Simulation summary

At the PET-OMat-S (machine-learned potential) level, Sc5In3N8 [Pmm2] (+2.4% uniaxial strain along [010]) shows a volume of 12.2 Å³/atom.
According to GFN1-xTB (tight binding), WTi4C2N3 [R3m] has a volume of 9.1 Å³/atom.
According to SevenNet-0 (machine-learned potential), ScGaY2N4 [P3m1] (at 3 gigapascals) has a volume of 15.1 Å³/atom.
According to DFT (r2SCAN), Sc3CdB [Pm-3m] (at 6 GPa) has a volume of 19.5 Å³/atom.
At the DFT (PBE) level, Al2CaSi2 [P-3m1] shows a volume of 21.2 Å³/atom. Measurements on it find a volume of 21.11 Å³/atom (diffraction).
At the DFT (PBEsol) level, SnPbSeTe [P4/mmm] (at 3 gigapascals) shows a volume of 28.5 Å³/atom.
According to PET-OMat-S (machine-learned potential), PdCoSi2 [P21] has a volume of 12.6 Å³/atom.
At the DFT-LDA level, β-SnSe [Cmcm] (+1% biaxial strain in the (010) plane) shows a volume of 25.7 Å³/atom. As measured, unstrained SnSe (Fm-3m) has a volume of 27.27 Å³/atom (diffraction).
According to DFT (r2SCAN), zinc blende InAs [F-43m] (uniaxial strain ε = +1% along [001]) has a volume of 28.6 Å³/atom. Experiment gives unstrained InAs (F-43m) a volume of 27.79 Å³/atom (diffraction).
According to DFT (r2SCAN), ordered Ga0.375Al0.625As [P3m1] (ordering with P3m1 symmetry, 12% of pairs unlike) has a volume of 22.8 Å³/atom.
At the PET-OMAD-S (machine-learned potential) level, TiSnS4 [Imma] (+2% uniaxial strain along [100]) shows a volume of 21.3 Å³/atom.
At the PET-OMAD-S (machine-learned potential) level, Ca3AsPO8 [R3m] (+2% uniaxial strain along [11-20]) shows a volume of 12.1 Å³/atom.
According to PET-OMat-S (machine-learned potential), Hf2ZrSnO8 [P1] (+1.6% uniaxial strain along [001]) has a volume of 12.1 Å³/atom.
According to DFT (PBE), ordered W0.5Mo0.5O3 [Fm-3m] has a volume of 14.0 Å³/atom.
According to GFN1-xTB (tight binding), graphite (C) [P63/mmc] has a volume of 8.5 Å³/atom. Experiment gives it a volume of 8.82 Å³/atom (diffraction).
According to DFT-LDA, diamond cubic Si has a volume of 19.8 Å³/atom. Experimentally, Si (Fd-3m) has a volume of 20.02 Å³/atom (298 K, diffraction).
At the DFT (PBEsol) level, HfSi3O8 [C2] shows a volume of 17.7 Å³/atom.
At the PBE+D3(BJ) level, MoTaS4 [P-6m2] (+0.5% isotropic strain within the (0001) plane) shows a volume of 18.2 Å³/atom.
At the DFT (PBEsol) level, Sn3ZrS8 [R-3m] shows a volume of 23.1 Å³/atom.
At the DFT (PBE) level, Al2Ni [I4/mmm] shows a volume of 13.5 Å³/atom.
At the DFT-LDA level, Sr2TiMnSe6 [Fm-3m] shows a volume of 22.7 Å³/atom.
At the vdW-DF-cx level, Hf5SiN8 [R-3m] shows a volume of 12.3 Å³/atom.
According to DFT (PBE), B2 RhAl [Pm-3m] has a volume of 13.6 Å³/atom.
According to DFT (PBE), ordered Ga0.5Al0.5N [P3m1] (uniaxial strain ε = +2.4% along [1-100]) has a volume of 11.3 Å³/atom.